With r2SCAN+U, we obtain for orthorhombic Ti2GeO5 [#61] a magnetization M of 0.00 μ_B/atom. Calculations on orthorhombic Hf2Mn4Zn3C3 [#63] with r2SCAN yield an average volume per atom of 12.5 Å³/atom. With r2SCAN, we obtain for orthorhombic La6VN [#63] an average volume per atom of 31.6 Å³/atom. With r2SCAN, we obtain for monoclinic Sr2LaO3 [#12] an average volume per atom of 17.1 Å³/atom. With HSE06, we obtain for orthorhombic CdBeSe2 [#33] a calculated minimum direct band gap of 2.83 eV, a theoretical density of 5.23 g/cm³ and a decomposition energy ΔEd (compound minus competing phases) of 32 meV atom⁻¹. Calculations on trigonal Li2Ba4Hf5Ta6O23 [#164] with HSE06 yield a calculated minimum direct band gap of 1.54 eV. With r2SCAN+rVV10, we obtain for orthorhombic PO2 [#64] an E_form of -1.87 eV/atom. Calculations on Ge3Se7 [C2] with r2SCAN+rVV10 yield a magnetization M of 0.00 μ_B/atom. With HSE06+D3, we obtain for monoclinic Y2CoSnO6 [#14] a calculated energy gap of 4.44 eV. With r2SCAN, we obtain for cubic caesium sulfide [#225] an average volume per atom of 45.3 Å³/atom. Experimentally, Cs2S (Pnma) has a volume of 39.93 Å³/atom (diffraction). With r2SCAN, we obtain for Fe3TcO8 [C2] a theoretical density of 5.12 g/cm³, a decomposition energy ΔEd (compound minus competing phases) of 142 meV atom⁻¹ and an atomization energy per atom of 5.03 eV/atom. With r2SCAN, we obtain for Al3C2 [P-3m1] a calculated minimum direct band gap of 1.61 eV. With r2SCAN, we obtain for L21 Rh2MnSi an E_form of -0.74 eV/atom. With r2SCAN, we obtain for Cu3Si [Pmma] (no spin) an E_form of 0.01 eV/atom. In experiments on Cu3Si (phase not stated), the formation enthalpy is -13.6 kJ/mol. Calculations on trigonal MgSc2GaTiN5 [#156] with r2SCAN yield an average volume per atom of 11.2 Å³/atom. With r2SCAN, we obtain for tetragonal CaPb2Cd5O8 [#139] a magnetization M of 0.00 μ_B/atom. Calculations on WNiCu2 [Pmc21] with r2SCAN yield an E_form of 0.04 eV/atom. Calculations on Pt2Se [P21/m] with r2SCAN+rVV10 yield an average volume per atom of 19.1 Å³/atom. Calculations on TiSi2O5 [P-1] with r2SCAN+U yield an average volume per atom of 12.8 Å³/atom. Calculations on the (105) face of tetragonal CaFe2Si2 [#139] with r2SCAN yield a surface formation energy of 1.48 J/m^2. With r2SCAN, we obtain for orthorhombic ZrMnGe [#62] an average volume per atom of 17.1 Å³/atom. Calculations on the (100) surface of MgZn3O4 [Pm-3m] with r2SCAN yield a surface formation energy of 0.90 J/m^2. Calculations on monoclinic Mg6Ni3Fe2O12 [#12] (start: HSE06) with DFT (HSE06) yield a bandgap of the HSE06 calculation used as input to G0W0 of 3.17 eV. With r2SCAN, we obtain for monoclinic Ir2SiO7 [#15] a magnetization M of 0.00 μ_B/atom.